Calculated properties

We ran r²SCANh on orthorhombic Ba₂LaAgTi₄O₁₂ (space group No. 38) and found that its theoretical band gap with SOC is 2.99 eV, its density ρ is 6.12 g/cm3 and its energy relative to competing phases is 31 meV/atom.
We ran strained cells' levels (r²SCAN, without spin-orbit coupling) on orthorhombic KInSb₄ (space group No. 43) (temperature: 300, bands: hse06, carriers: electrons, doping: 19) and found that its electron DP constant is 2.6 eV.
When orthorhombic Ta₃B₂C (space group No. 65) is calculated with r²SCAN, the E_f is -0.7 eV per atom.
We ran r²SCANh on La2Ti3O9 (space group C2/m) (remark: without LO-TO splitting) and found that its top zone-centre optical mode is 880 cm-1.
When trigonal Ba₈PtHf₇O₂₄ (space group No. 164) is calculated with r²SCAN+rVV10, the density ρ is 8.28 g/cm3 and the cohesive energy per atom is 6.94 eV per atom.
We ran r²SCAN+rVV10 on the (211) face of cubic PdGeTe (space group No. 198) and found that its surface energy is 0.9 J/m².
When tetragonal ScZrN₂ (space group No. 129) (spin-orbit: if heavy) is calculated with r²SCAN, the electrical resistivity of a square nanowire 8 nm wide at 300 K (r2SCAN, with any SOC correction) is 25.7 μΩ·cm.
When the (110) face of tetragonal Ho₄Sb₃ (space group No. 139) is calculated with GGA-PBEsol, the vacuum work function is 3.7 eV.
We ran r²SCAN+U on monoclinic BaZnMoF₇ (space group No. 14) and found that its G is 24 GPa and its modulus of elasticity is 63 GPa.
When monoclinic Zn(IO₃)₂ (space group No. 4) is calculated with r²SCAN+rVV10, the bulk modulus B_0 is 44 GPa. As measured, it has a bulk modulus of 21.6 GPa (powder, high-pressure X-ray diffraction).
We ran r²SCAN+U+rVV10 on triclinic Fe₂Sb₂O(CO₂)₂F₁₄ (space group No. 1) and found that its maximum magnetic moment on an individual atom is 3.76 μB, its μ_0M_s is 0.00 T and its energy of the lowest non-ferromagnetic order relative to the ferromagnetic state is -218 meV per magnetic atom.
When trigonal AgBe₂AlO₄ (space group No. 164) is calculated with HSE, the theoretical electronic band gap is 3.4 eV.